Simulation summary

Calculations on a (1 1 0) slab of tetragonal MoNi [P4/mmm] (film 9.2 angstroms in thickness) with PBE yield a workfunction of 3.98 eV.

Calculations on monoclinic Al7Ga2P3As6 [Cm] with PBE yield an energy of mixing ΔE_mix (reference states: Ga3PAs2 and Al3PAs2, both in space group P3m1) of 4.098 meV atom⁻¹.

With PBEsol, we obtain for Ge_Sn[0] (site 2 of 2) in rhombohedral ordered Sn0.25Si0.25Ge0.5 [R3m] (32-site supercell) an average DOS within approximately ±0.4 eV of the Fermi level of 0.087 states/eV per atom.

Calculations on Y_In[0] in trigonal YScInN3 [P3m1] (24-atom simulation cell, with respect to the elemental phases) with PBEsol yield a defect formation enthalpy ΔH_f of -3.77 eV.

With HSE06, we obtain for Pa4S7O [P-43m] a calculated energy gap of 0.00 eV.

Calculations on a (0 0 1) slab of rock salt scandium mononitride (film 13.5 angstroms in thickness) with LAK yield a conduction band minimum below the vacuum level of 3.32 eV.

Calculations on AlIn3N4 [P-43m] with PBEsol yield a bulk modulus B_0 of 152 GPa.

Calculations on a neutral W-on-Mo antisite (site 2 of 2) in TaWMo2Se8 [Pmm2] (24-atom cell) with GFN1-xTB (tight binding) yield an average DOS within approximately ±0.4 eV of the Fermi level of 0.302 states/eV per atom.

With PBEsol, we obtain for a (1 0 0) slab of orthorhombic SnSi2Ge3 [Pmn21] (hydrogen-terminated film, 6.1 Å thick) a VBM depth below vacuum of 4.71 eV.

With PBE, we obtain for V_Si[0] (next to 2 Si, 3 Ti and 4 Zr) in orthorhombic ordered Zr0.5Ti0.5Si [Pmc21] (32-atom simulation cell, with respect to the elemental phases) a defect formation enthalpy ΔH_f of 2.60 eV.

Calculations on a (11-20) slab of rhombohedral InAlO3 [R3c] (film 10.4 angstroms in thickness) with HSE06 yield a calculated lowest direct bandgap of 3.206 eV.

Calculations on V_O[0] (site 3 of 4) in monoclinic ordered Si0.75Ge0.25O2 [C2] (48-site supercell) with PBE+D3 yield a calculated largest gap near E_F of 4.479 eV and a calculated electronic gap between occupied and empty levels of 4.479 eV.

Calculations on tetragonal Sr2TiVO6 [P4/mmm] with WC (remark: doubtful: the smearing may have much effect on the result) yield a magnetic moment per atom of 0.09 μB per atom.

Calculations on the (010) surface of Ba3P4 [Fdd2] (4.6 Å film) with HSE06@PBE yield a conduction band minimum below the vacuum level of 1.48 eV.

Calculations on a (1 1 0) slab of orthorhombic Fe2PtNi [Pmmm] (film 8.6 angstroms in thickness) with PBE yield a workfunction of 4.95 eV.

With PBE, we obtain for a (11-20) slab of wurtzite beryllium selenide [P63mc] (film 14.6 angstroms in thickness) a calculated energy gap of 3.10 eV. Experiment gives bulk BeSe (adamantine, F-43m) a band gap of 4.3 eV (300 K).

Calculations on trigonal ordered GaTe0.5Se0.5 [P3m1] with HSE06@PBE yield a calculated lowest direct bandgap of 0.927 eV. When GaTe0.5Se0.5 (alloy, monoclinic, C2/m) is measured, the band gap is 1.8 eV (nanostructure, photoluminescence).

Calculations on Ge substituting for P (next to 2 Al and 2 Ga) in GaAl3N2P2 [Pm] (1 in 8) with PBE+D3 (remark: doubtful) yield a total spin magnetic moment of the cell of 0.330 Bohr magnetons and a largest local magnetic moment (spin contribution) of 0.034 Bohr magnetons.

Calculations on W2SSe3 [P3m1] with HSE03 yield a calculated largest gap near E_F of 1.181 eV and a calculated electronic gap between occupied and empty levels of 1.181 eV.

Calculations on a (0001) slab of hexagonal diamond silicon (hydrogen-terminated film, 9.5 Å thick) with SCAN yield a VBM depth below vacuum of 4.86 eV.

Calculations on orthorhombic K4MnZnTe4 [I222] with BLYP yield a magnetic moment per atom of 0.50 μB per atom.

With RPBE, we obtain for a (100) film of NbMo (ca. 8 Å thick) a workfunction of 3.56 eV.

Calculations on rhombohedral Nb2Si3C5 [R3m] with MACE-MPA-0 (machine-learned potential) yield a C44 of 70.38 GPa and a VRH Poisson's ratio of 0.301.

With r2SCAN, we obtain for a (0 0 1) slab of monoclinic Na2Be2O3 [P21/c] (film 12.3 angstroms in thickness) a mean NN distance of 1.778 Å, a film thickness measured between the outermost atomic centers of 11.44 Å and a shortest interatomic distance of 1.522 Å.